DFT results

HSE06+D3 gives Ga4Te3Se (P3m1) (+1.5% shear strain between [0001] and [11-20]) an average nearest-neighbor distance of 2.531 Å, a minimum first-shell coordination distance d_min of Se of 2.535 Å and a maximum first-shell bond length around selenium of 2.536 Å.

Measurements on unstrained WSe2 (P63/mmc) find a highest zone-centre phonon of 310 cm⁻¹ (resonant Raman scattering). GFN1-xTB (tight binding) predicts that 2H-WSe₂ (biaxially strained by +2.25% in the (0001) plane) (remark: without LO-TO splitting) has a top zone-centre optical mode of 302 1/cm.

r²SCAN-L gives ordered Cd₀.₇₅Hg₀.₂₅SnS (Cm) (+2% uniaxial deformation along [001], cell otherwise fixed) a near-Fermi-level density of states (DOS, window half-width ≈ 0.4 eV) of 0.212 states/eV per atom.

MS2 predicts that Ti₂RhAl₅ (Cmmm) has a near-Fermi-level density of states (DOS, window half-width ≈ 0.2 eV) of 0.550 states/eV per atom.

r²SCAN predicts that SnGeSi4 (P3m1) (+1.6% uniaxial strain along [0001], other dimensions held) has a near-Fermi-level density of states (DOS, window half-width ≈ 0.4 eV) of 0.077 states/eV per atom, a total energy per atom referenced to zero strain of 3.119 meV/atom and a uniaxial stress σ (positive in tension) of 2.689 GPa.

SCAN predicts that ScAl₂B₂N₅ (Imm2) has an electron effective mass m* of 0.45 m_0.

PBEsol predicts that In₂SnTe (I4̄2d) has a bulk modulus B of 36 GPa.

HSEsol gives La₄Mg₃Ga (R3̄m) (uniaxial strain ε = +3% along [11̄00]) a theoretical energy band gap of 0.00 eV.

SevenNet-l3i5+D3(BJ) (machine-learned potential) predicts that Zn₃S₂Se (R3m) (biaxially strained by +3% in the (0001) plane) has a total energy per atom referenced to zero strain of 14.74 meV/atom and an avg. in-plane stress (+ = tension) of 3.673 GPa.

PBEsol+DMFT gives Zr₂Fe₂Al (Immm) a largest paramagnetic-state d-shell local moment at long times of 0.345 μB, a maximum short-time (τ = 0) d-shell moment of 1.808 μB and a quasiparticle mass enhancement of 1.297.

PET-OMAD-S (machine-learned potential) predicts that Pt₂PdAu₃ (P3̄m1) has a bulk modulus B of 207 GPa.

PET-OMAD-S+D3(BJ) (machine-learned potential) gives Na₄HgSb₂ (R3̄m) a Hill-averaged shear modulus GH of 8.80 GPa, a VRH-averaged elastic modulus E of 22.93 GPa, a C11 of 36.76 GPa, a C12 of 10.10 GPa, a C13 of 8.50 GPa and a C33 of 47.34 GPa.

r²SCAN-L gives B₂PAs (Pmc2₁) (biaxially strained by +1.2% in the (001) plane) a theoretical Eg^dir of 1.236 eV.

rVV10 gives NbSn2S2Se4 (P3m1) a lowest zone-center optical phonon frequency (negative if imaginary) of 21.40 1/cm.

HSE06 predicts that Pb₅ZnSe₆ (C2/m) has a theoretical energy band gap of 1.23 eV.

HSE06 gives NaPtAgGe₂ (I4̄m2) a volume per atom of 19.6 Å3/atom.

AM05 predicts that Sc₃S₂ (R3̄m) has a near-Fermi-level density of states (DOS, window half-width ≈ 0.2 eV) of 0.966 states/eV per atom.

PBEsol predicts that BiSbTi₄O₁₁ (Cm) (remark: doubtful: the cell and its end members may not have kept one structure) has a ΔE_mix vs. C2/m Bi₂Ti₄O₁₁ and C2/m Sb₂Ti₄O₁₁ of -0.540 meV/atom.

In experiments on GeO2 (amorphous) at ambient pressure, the refractive index is 1.6 (glass). HSE06+BSE predicts that GeO₂ (Ibam) (at p = 6 GPa) has an index of refraction n at a wavelength of 589 nm accounting for electron-hole attraction of 1.859.

r²SCAN-L predicts that Pb₆HgSTe₆ (R3m) has a theoretical Eg^dir of 0.879 eV.

evGW0@r²SCAN predicts that CuAgCdGeS2Te2 (C2) (on the lattice of CuAgCdSiS2Te2) has a theoretical energy band gap of 0.61 eV.

r²SCAN gives LiSnBr₃ (P2₁/m) ([100], [010] shear strain component = +2.25%) a theoretical energy band gap of 2.82 eV.

HSE06 predicts that RbTlSe (R3m) has an electron effective mass m* of 0.49 m_0.

HSE06 predicts that AuGaO₂ (R3̄m) has an E_form of -1.19 eV atom⁻¹.